We ran RPBE on Co3NiSi8 in C2/m, monoclinic ((100) in-plane biaxial strain of +3%) and found that its density of states within about 0.4 eV of the Fermi energy is 0.289 states/eV per atom.
When HfFePdSi2 in I-4m2, tetragonal is calculated with PET-OMat-S (machine-learned potential), the K0 is 176 GPa.
When InGa3As4 in P-4m2 is calculated with PBEsol0, the calculated minimum direct band gap is 1.491 eV. In the lab, In0.25Ga0.75As (alloy, F-43m) shows a band gap of 1.18 eV (film, strained on GaAs, optical measurement).
We ran DFT-PBEsol on PbSi2N4 in I-42d (remark: doubtful: it includes the strain energy of another functional's geometry) and found that its ΔEf is -0.35 eV/atom.
When L10 NiFe ((001) in-plane biaxial strain of -2%) is calculated with DFT-PBEsol, the wavenumber of the lowest-lying optical phonon at the Brillouin zone centre (negative if imaginary) is 210.5 1/cm.
When GeZnO2 in Pmn21, orthorhombic is calculated with MACE-MPA-0 (machine-learned potential), the wavenumber of the lowest-lying optical phonon at the Brillouin zone centre (negative if imaginary) is 31.06 1/cm.
When ordered Sc0.75In0.25N in Pm-3m, cubic (under 10 GPa pressure) is calculated with DFT-r2SCAN, the wavenumber of the lowest-lying optical phonon at the Brillouin zone centre (negative if imaginary) is 171.1 1/cm.
When Zr2PbO3 in P-6m2, hexagonal (under 6 GPa pressure) is calculated with DFT-PBEsol, the density of states within about 0.2 eV of the Fermi energy is 0.483 states/eV per atom.
When tetragonal BaTiO3 in P4mm (+3% biaxial strain in the (100) plane, other dimensions held) is calculated with DFT (LDA) (remark: doubtful), the reciprocal of the direction-averaged inverse hole effective mass is 1.152 m_e.
When Cs2ZrF4Br2 in P4/mmm, tetragonal is calculated with DFT-r2SCAN, the ΔEf is -2.72 eV/atom.
When Lu2CoGa8 in P4/mmm, tetragonal is calculated with DFT-PBE, the magnetic moment is 0.00 μB/atom.
When trigonal selenium in P3221, trigonal is calculated with optB88-vdW, the cell volume per atom is 26.2 A^3/atom. Experimentally, it has a volume of 26.10 Å³/atom (diffraction).
When WN2 in P63/mmc is calculated with DFT-PBE, the static relative permittivity is 14.1.
When VCuI2F in P2/m, monoclinic is calculated with DFT-PBEsol, the ΔEf is -0.77 eV/atom.
When InGaBP3 in Cm, monoclinic is calculated with DFT-PBE, the cell volume per atom is 19.1 A^3/atom.
When D88 Zr5Si3 is calculated with SevenNet-l3i5 (machine-learned potential), the cell volume per atom is 19.4 A^3/atom. Measurements on it find a volume of 18.71 Å³/atom (diffraction).
We ran DFT-PBE on NaLiSO in P3m1 and found that its calculated bandgap is 0.30 eV.
When Pb3STe2 in I4/mmm, tetragonal ((001) in-plane biaxial strain of -1.6%) is calculated with DFT-PBE, the cell volume per atom is 31.9 A^3/atom.
When LuYO3 in P3m1, trigonal (constrained to the LaYO3 lattice) is calculated with WC, the electron effective mass m* is 0.36 m_e.
We ran rev-vdW-DF2 on tungstenite (tungsten disulfide) in P63/mmc, hexagonal (remark: without LO-TO splitting) and found that its highest-frequency Γ mode without LO–TO splitting is 430 1/cm. Experimentally, it has a highest zone-centre phonon of 438 cm⁻¹ (at 300 K, by infrared reflectance, on a pressed pellet).
When Sc6Mn16Pd7 in Fm-3m, cubic is calculated with DFT-PBE, the max. atomic spin moment ms is 3.470 μB.
We ran DFT-PBE on Nb3B4 in Immm, orthorhombic ((001) in-plane biaxial strain of -1%) and found that its density of states within about 0.2 eV of the Fermi energy is 0.298 states/eV per atom, its strain energy per atom is 4.152 meV/atom and its mean biaxial stress (tension positive) is -6.194 GPa.
We ran PET-MAD-S 1.6 (machine-learned potential) on a nanosheet of Ge2CO2 (biaxial strain ε∥ = -1.5%) (remark: without LO-TO splitting) and found that its highest-frequency Γ mode without LO–TO splitting is 866 1/cm.
We ran rev-vdW-DF2 on copper(II) chloride in Pnnm, orthorhombic ((010) in-plane biaxial strain of -2%) and found that its cell volume per atom is 22.1 A^3/atom. In experiments on unstrained CuCl2 (C2/m), the volume is 21.92 Å³/atom (diffraction).